In experiments on bulk MoN (P63mc), the band gap is 0 eV (a metal, no gap). With LDA, we obtain for a (11-20)-oriented surface of hexagonal MoN (molybdenum mononitride) (P63/mmc) (film thickness 4.2 Å) a calculated bandgap energy of 0.00 eV.